With DFT (r2SCAN), we obtain for the (01$\bar{1}$1) surface plane of hexagonal lanthanum oxide [No. 164] a semi-local DFT electron affinity (EA) of 1.04 eV and an ionization energy (IE) calculated with a semilocal XC functional of 5.25 eV. Measurements on La2O3 (P-3m1) find an electron affinity of 1.9 eV. Calculations on Cs$_2$K$_2$OBr$_2$ [No. 139] with hybrid DFT (HSE06) yield a calculated E$_{gap}$ of 2.51 eV. Calculations on the (012) surface plane of Ag$_2$Se (silver selenide) [No. 62] with DFT (r2SCAN) (remark: perhaps lowered by a distortion) yield a surface energy γ of 0.37 J/m^2. With r2SCAN with the RPA's correction, we obtain for neutral V$_\text{Zn}$ in zinc silicate phase II a Zn vacancy formation energy with RPA correction of 8.05 eV. With DFT (r2SCAN), we obtain for the (001) surface plane of Mo$_4$FeB$_3$ [No. 140] a H adsorption energy (r2SCAN) of -0.87 eV, a *OH adsorption energy ΔE from r2SCAN of -1.65 eV and a ΔE(H*) − ΔE(OH*) computed with r2SCAN of 0.78 eV. With DFT (r2SCAN), we obtain for the (104) surface plane of Sc$_4$Ir$_3$Zn [No. 139] a surface energy γ of 1.81 J/m^2. Calculations on perovskite bismuth indate [No. 33] with hybrid DFT (HSE06) yield a calculated E$_{gap}$ of 4.17 eV. Calculations on F$_\text{i}$ in Zr$_2$TiN$_2$ [No. 12] with DFT (r2SCAN) yield a binding energy of a single interstitial F atom of 3.37 eV, a V(host + one F atom) − V(host) of 4.5 Å³ and a net cell magnetic moment change ΔM for one added F atom of 0.00 μ_B. Calculations on stannite silver zinc tin sulfide with r2SCAN+rVV10 yield a particle elongation (Gibbs–Wulff construction) of 1, an ECS flatness of 1.15, an area fraction of the dominant facet family in the Wulff shape of 19 %, a weighted surface energy of the Wulff shape of 0.611 J/m^2, a nanoparticle formation energy (size 5 nm) of -0.359 eV per atom and a degree of sphericity of the equilibrium crystal habit of 0.96. Calculations on Ca$_{16}$Mg$_7$CuBi$_{16}$ [No. 1] with r2SCAN+rVV10 yield a magnetic moment per atom of 0.00 μB per atom. With r2SCAN+U, we obtain for Y$_{16}$BiMo$_{15}$O$_{48}$ [No. 2] an average volume per atom of 12.6 Å³ per atom. Calculations on the (112) surface plane of D022-TiGa$_3$ with the study of adsorption in HSE06+D4 (starting from r2SCAN's structures) yield an adsorption energy ΔE_H calculated with HSE06+D4 of -0.37 eV. With DFT (r2SCAN), we obtain for Sc$_8$CoZn$_2$ [No. 12] (remark: the magnetic order is undecided) a magnetic moment per atom of 0.00 μB per atom. Calculations on WC-type ZrSe with r2SCAN+rVV10 yield an E$_{form}$ of -1.59 eV per atom. With DFT (r2SCAN), we obtain for the (001) surface of Ruddlesden-Popper Sr2TiO4 [I4/mmm] an ionization potential (IP) of 4.18 eV. With r2SCAN+U+rVV10, we obtain for FeMoO4Cl [P4/nmm] an average volume per atom of 16.1 Å³ per atom. Experimentally, FeMoO4Cl (P4/nmm) has a volume of 16.24 Å³/atom (diffraction).